Calculated properties

## SnSi3 (Fmm2)
DFT-PBEsol results
longest Sn bond length in the first coordination shell: 2.618 angstrom

## Zn6TeS2Se3 (C2)
DFT-PBE results
atomic volume: 23.5 Å3/atom

## Co6SnGeSi (P-6)
DFT-PBE results
net spin moment: 0.55 μ_B/atom

## Ti4In2CN (P-3m1)
DFT-PBEsol results
atomic volume: 14.4 Å3/atom

## MoSSe, atomically thin sheet, biaxially strained in plane by +2.4%
HSE06@PBE results
calculated VBM–CBM gap: 1.91 eV

## Cu4ClI3 (Cm), at 0.5 gigapascals
vdW-DF results
calculated lowest direct bandgap: 1.102 eV

## BaMg2Bi2 (P-3m1), biaxially strained by -1.5% in the (0001) plane
PET-OMAD-S+D3(BJ) (machine-learned potential) results
remark: without LO-TO splitting
highest phonon wavenumber at q = 0 (without LO–TO splitting): 231 1/cm

## SrHfO3 (Cmcm), -0.5% [100] uniaxial strain
MACE-MPA-0 (machine-learned potential) results
atomic volume: 13.9 Å3/atom

## KCuNbN2 (P-4m2), biaxially strained by +1.6% in the (100) plane
PW91 results
electronic DOS in a window of about ±0.2 eV centered on the Fermi energy: 0.541 states/eV per atom

## CaAl2Ge2 (P-3m1), +1.6% [0001] uniaxial strain
DFT-PBE results
electronic DOS in a window of about ±0.2 eV centered on the Fermi energy: 0.101 states/eV per atom
E_strained − E_unstrained: 1.288 meV per atom
uniaxial stress (+ tensile, − compressive): 1.293 GPa

## BaCoO2 (P3121)
vdW-DF2 results
net spin moment: 0.75 μ_B/atom

## K2AuAs (Cmcm), +2% biaxial strain in the (001) plane, other dimensions held
DFT-PBEsol results
mean NN distance: 2.954 angstrom
minimum first-shell distance around Au: 2.500 angstrom
longest Au bond length in the first coordination shell: 2.500 angstrom

## AlInGa2O6 (P-3m1)
hybrid DFT (HSE06) results
calculated VBM–CBM gap: 3.89 eV

## HfZrO4 (P-4m2), +1% biaxial strain in the (001) plane
DFT-PBE results
lowest zone-centre optic mode frequency (negative when imaginary): 33.99 1/cm

## monoclinic BaBiO3 (C2/m), -1.2% biaxial strain in the (010) plane
MACE-MPA-0 (machine-learned potential) results
E_strained − E_unstrained: 3.152 meV per atom
mean biaxial stress (tension positive): -2.488 GPa

## ScInN2 (R-3m), -1.5% [0001] uniaxial strain
revPBE results
remark: doubtful: it includes the strain energy of another functional's geometry
E_strained − E_unstrained: 8.984 meV per atom

## CuY2SnS6 (P-6m2)
PET-OMat-S (machine-learned potential) results
atomic volume: 23.9 Å3/atom

## 1T-VTe2 (P-3m1)
DFT (LDA) results
net spin moment: 0.08 μ_B/atom

## RuSe2 (Pnnm)
hybrid DFT (HSE06) results
calculated VBM–CBM gap: 1.38 eV
measured: RuSe2 (Pa-3): optical gap 1.0 eV (300 K, direct)

## ZrN (P63/mmc), -1% biaxial strain in the (11-20) plane
DFT (r2SCAN) results
cell length a: 3.168 angstrom
length of lattice vector c: 5.433 angstrom
crystallographic density Dx: 7.346 g/cc
mean NN distance: 2.270 angstrom
minimum first-shell distance around Zr: 2.270 angstrom
longest Zr bond length in the first coordination shell: 2.291 angstrom
measured: unstrained ZrN (NaCl type, Fm-3m): density 7.349 g/cm³ (X-ray density)

## GaAl2SbAs2 (P3m1)
DFT-PBE results
remark: without LO-TO splitting
highest phonon wavenumber at q = 0 (without LO–TO splitting): 353 1/cm

## WHfTe4 (P3m1)
PET-OMat-S (machine-learned potential) results
remark: doubtful: it includes the strain energy of another functional's geometry
ΔHf: -0.31 eV per atom

## Ge2Si3 (C2/m), biaxially strained by -2% in the (001) plane
DFT-PBEsol results
atomic volume: 20.6 Å3/atom

## PdCd2Al (Pm)
DFT-PBEsol results
electronic DOS in a window of about ±0.2 eV centered on the Fermi energy: 0.355 states/eV per atom

## Pb4SSeTe2 (Pmm2), biaxially strained by -0.8% in the (001) plane
DFT-PBE results
atomic volume: 31.7 Å3/atom

## Hg3Zn5S8 (P3m1)
DFT-PBE results
calculated lowest direct bandgap: 0.491 eV

## Cd2Zn2S3Se (P3m1)
GLLB-SC results
calculated lowest direct bandgap: 2.261 eV

## HfTiO4 (P4/mmm)
DFT (r2SCAN) results
remark: doubtful: it includes the strain energy of another functional's geometry
ΔHf: -3.44 eV per atom
measured: HfTiO4 (orthorhombic alpha-PbO2 type, disordered, Pbcn): formation enthalpy -2034 kJ/mol (powder, 298 K, oxide-melt solution calorimetry with tabulated oxide enthalpies)

## CrTiCN (Pmmm), biaxially strained by +2.4% in the (001) plane
r²SCAN+rVV10 results
net spin moment: 0.00 μ_B/atom

## GaAlAsSb (R3m), +1.5% uniaxial strain along [0001], other dimensions held
HSE06@PBE results
calculated lowest direct bandgap: 0.948 eV

## BaMgOTe (R3m)
SevenNet-l3i5+D3(BJ) (machine-learned potential) results
lowest zone-centre optic mode frequency (negative when imaginary): -107.1 1/cm

## B20 MnSi (P213), -2.4% biaxial strain in the (001) plane
DFT-PBEsol results
net spin moment: 0.40 μ_B/atom
measured: unstrained MnSi (P213): saturation moment per atom 0.2 μB (below Curie temperature)